DFT results

[HSEsol] α-Ta2C: average volume per atom = 13.5 Å^3/atom [lab value: volume 13.77 Å³/atom (293 K, diffraction)]
[rev-vdW-DF2] rhombohedral S in R-3: average volume per atom = 22.5 Å^3/atom [lab value: volume 23.56 Å³/atom (183 K, diffraction)]
[r2SCAN+D3(BJ)] TiPtS2Se2 in P-3m1: average volume per atom = 20.3 Å^3/atom
[PET-OMat-S (machine-learned potential)] IrCo3Ni in Imm2, +1% (010) biaxial strain: average volume per atom = 11.8 Å^3/atom
[r2SCAN+D4+SOC] HgCu5 in P4/mmm: average volume per atom = 12.8 Å^3/atom
[DFT-LDA] As2SSe2 in R-3m, at 2 GPa: average volume per atom = 20.1 Å^3/atom
[HSE06 hybrid DFT] Ni2Cu3 in Immm, +2% (100) biaxial strain (remark: doubtful): average volume per atom = 12.1 Å^3/atom
[r2SCAN meta-GGA] Cd4S2SeTe in P3m1, -3% uniaxial strain along [0001]: average volume per atom = 28.3 Å^3/atom
[SG4] MAX-phase Ta2GaC: average volume per atom = 14.0 Å^3/atom
[CHGNet 0.3.0 (machine-learned potential)] hcp Ru, -1.6% (0001) biaxial strain: average volume per atom = 13.8 Å^3/atom [lab value: unstrained Ru (P63/mmc): volume 13.55 Å³/atom (diffraction)]
[MEAM (force field)] Fe2Pt7 in P-31m: average volume per atom = 14.4 Å^3/atom
[DFT (PBEsol)] CsCl-type HfRu: average volume per atom = 16.4 Å^3/atom [lab value: volume 16.77 Å³/atom (diffraction)]
[DFT (PBEsol)] K2S5 in C2/m: average volume per atom = 24.1 Å^3/atom [lab value: K2S5 (P212121): volume 26.66 Å³/atom (diffraction)]
[r2SCAN meta-GGA] Nb3MnSi2Sn2 in P-6m2: average volume per atom = 18.5 Å^3/atom
[PET-MAD-S 1.6 (machine-learned potential)] Pb2Si2CGe3 in Cmm2: average volume per atom = 22.9 Å^3/atom
[DFT (PBEsol)] Ca3In2Ge4 in C2/m: average volume per atom = 23.5 Å^3/atom
[r2SCAN meta-GGA] SnPb9Si2 in P-4m2: average volume per atom = 37.3 Å^3/atom
[DFT (PBEsol)] Sn4Ge2Se3Te3 in P2/m: average volume per atom = 26.9 Å^3/atom
[PET-OMat-S (machine-learned potential)] Fe2C in I4/mcm: average volume per atom = 8.7 Å^3/atom
[DFT (PBEsol)] PrTiGe in P4/nmm: average volume per atom = 21.1 Å^3/atom [lab value: volume 22.24 Å³/atom (diffraction)]
[DFT (PBEsol)] Co8Fe4GaSi3 in Pm-3m: average volume per atom = 10.8 Å^3/atom
[DFT (PBEsol)] Hf3TiTa4Si4 in Amm2, -2% strain applied along the [010] axis: average volume per atom = 16.9 Å^3/atom
[DFT (PBEsol)] LaFeIrSi2 in I-4m2: average volume per atom = 16.6 Å^3/atom
[HSE06 hybrid DFT] V2CrCo9 in P4/mmm: average volume per atom = 10.2 Å^3/atom
[DFT (PBEsol)] Na2HCl in P4/mmm: average volume per atom = 19.3 Å^3/atom
[optB88-vdW] Ti2NiSi2 in P4/mbm: average volume per atom = 14.0 Å^3/atom
[r2SCAN+D4] LuAlH6 in R-3m, at 4 GPa: average volume per atom = 7.5 Å^3/atom
[DFT (PBEsol)] Ag2ZnSiSe2Te2 in C2, +2% uniaxial strain along [100]: average volume per atom = 26.2 Å^3/atom
[r2SCAN+D3(BJ)] Sr2SnI6 in R-3m: average volume per atom = 44.3 Å^3/atom
[DFT (PBEsol)] HgMg3Se2Te2 in R3m: average volume per atom = 30.1 Å^3/atom
[r2SCAN meta-GGA] Mg2SnSiN4 in I-42m: average volume per atom = 12.1 Å^3/atom
[r2SCAN meta-GGA] CuGaSiSe4 in Ama2: average volume per atom = 23.4 Å^3/atom